Simulation summary

At the PBEsol level, CoNiRh<sub>2</sub> in #119 (remark: without LO-TO splitting) shows a highest optical phonon frequency at Γ of 256 cm-1. According to BLYP+D3(BJ), CaGaH5 in P21 (+3% biaxial strain in the (001) plane) has an atomic volume of 10.5 A^3/atom. According to r²SCAN+rVV10+SOC, AgCuSn<sub>2</sub> in #123 has an atomic volume of 19.7 A^3/atom. At the LDA level, MgP<sub>2</sub> in #33 shows a conduction-band effective mass of 0.49 mₑ. According to r²SCAN+rVV10, CuSc2O in R3m has a formation energy per atom of -1.56 eV/atom. According to MS0, SrPdZn4 in F-43m has an atomic volume of 17.0 A^3/atom. According to r²SCAN, CdPb2S3 in Immm (-1.6% biaxial strain in the (001) plane) has a lattice constant a of 3.990 Å, a b lattice parameter of 5.800 Å, a unit cell dimension c of 12.48 Å, a volumetric mass density of 7.165 g/cc, a mean NN distance of 2.797 Å and a smallest first-neighbour distance of sulfur of 2.717 Å. At the AM05 level, BaSr3Mg2As4 in Cm (-0.75% uniaxial strain along [001]) shows a computed energy band gap of 0.99 eV. At the MACE-MPA-0 (machine-learned potential) level, Ge3Si2 in I41/amd shows a minimum optical phonon frequency ω<sub>min</sub> at the Γ point (imaginary modes negative) of 69.17 cm-1. At the mBEEF level, CdPb<sub>2</sub>SSe<sub>2</sub> in #44 (remark: doubtful) shows an orientationally averaged effective hole mass (harmonic average) of 0.323 mₑ. At the r²SCAN level, Al<sub>2</sub>Co<sub>2</sub>Ge in #164 shows a N(E) within ~0.2 eV of E<sub>F</sub> of 0.606 states/eV per atom. According to r²SCAN+rVV10, As<sub>3</sub>Mg<sub>3</sub>W in #63 has a N(E) within ~0.4 eV of E<sub>F</sub> of 0.349 states/eV per atom. According to rVV10, monoclinic Cl₄GaSTa in C2 has an atomic volume of 25.9 A^3/atom. At the OFR2 level, YNiB2 in Amm2 (at 4 GPa) shows a N(E) within ~0.2 eV of E<sub>F</sub> of 0.637 states/eV per atom and an average v<sub>F</sub> of 2.675 10⁵ m/s. At the MACE-MPA-0 (machine-learned potential) level, Se<sub>5</sub>SnZn<sub>4</sub> in #82 shows a bulk modulus B<sub>0</sub> of 46 GPa. According to r²SCAN, ordered In<sub>0.5</sub>Ga<sub>0.5</sub>P<sub>0.5</sub>Sb<sub>0.5</sub> in #160 (remark: without LO-TO splitting) has a highest optical phonon frequency at Γ of 319 cm-1. According to PET-MAD-S 1.6 (machine-learned potential), CF<sub>2</sub>N<sub>2</sub>Sr<sub>2</sub> in #164 has a bulk modulus B<sub>0</sub> of 69 GPa. According to r²SCAN, cooperite (platinum monosulfide) has an arithmetic mean of the Voigt and Reuss shear moduli of 35.59 GPa, an E<sub>Hill</sub> of 98.69 GPa, a c<sub>11</sub> of 214.9 GPa, a c<sub>12</sub> of 58.27 GPa, a c<sub>13</sub> of 128.1 GPa and a c<sub>33</sub> of 322.6 GPa. According to HSE06, Fe2CrCSn in P4/mmm (-3% uniaxial strain along [001]) has a magnetic moment of 1.87 μB/atom. According to MACE-MPA-0 (machine-learned potential), HfMgPt<sub>2</sub>Sr in #119 has a bulk modulus B<sub>0</sub> of 74 GPa. According to B3PW91, Li2SnPbSe3 in Cm (remark: doubtful: it includes the strain energy of another functional's geometry) has a ΔE<sub>mix</sub> vs. C2/m Li<sub>2</sub>Sn<sub>2</sub>Se<sub>3</sub> and C2/m Li<sub>2</sub>Pb<sub>2</sub>Se<sub>3</sub> of -0.137 meV/atom. According to PBEsol, In<sub>2</sub>LiPd in #225 has a computed energy band gap of 0.00 eV. According to LDA, Cu<sub>2</sub>LaSe<sub>4</sub>Y in #164 has a computed energy band gap of 1.39 eV. According to LDA, vacancy-ordered double perovskite Cl<sub>6</sub>Rb<sub>2</sub>W has an atomic volume of 24.2 A^3/atom. As measured, Cl6Rb2W (Fm-3m) has a volume of 27.42 Å³/atom (293 K, diffraction). At the r²SCAN level, Ag2HgGeS3Te in Cm (+1.5% biaxial strain in the (001) plane) (remark: without LO-TO splitting) shows a highest optical phonon frequency at Γ of 359 cm-1. According to PET-MAD-S 1.6 (machine-learned potential), ZnSiSb2 in Pna21 has a bulk modulus B<sub>0</sub> of 55 GPa. According to r²SCAN, hafnium orthosilicate in #125 (remark: without LO-TO splitting) has a highest optical phonon frequency at Γ of 920 cm-1. When HfSiO4 (I41/amd) is measured, the highest zone-centre phonon is 1022 cm⁻¹ (powder, Raman spectroscopy). At the PBEsol level, akimotoite (magnesium metasilicate) in #148 (+4.5% [11-20]/[0001] shear strain) shows a computed energy band gap of 5.95 eV. Experiment gives unstrained MgSiO3 (enstatite, Pbca) a band gap of 8.8 eV (300 K, normal-incidence specular reflectance). At the r²SCAN+D3(BJ) level, Ag2NaIrH6 in Fm-3m shows an orientationally averaged effective hole mass (harmonic average) of 0.980 mₑ and a highest Gamma-point phonon wavenumber of the calculated cell of 2360 cm-1. According to PBEsol, CuNiScY in #216 has an atomic volume of 17.6 A^3/atom. According to GW (G₀W₀@r²SCAN), Bi<sub>2</sub>CaHfO<sub>6</sub> in #146 has a computed smallest valence-to-conduction band gap at the same k-point of 4.605 eV. At the r²SCAN level, ordered Hg<sub>0.5</sub>Zn<sub>0.5</sub>S<sub>0.75</sub>Te<sub>0.25</sub> in #156 shows a formation energy per atom of -0.46 eV/atom.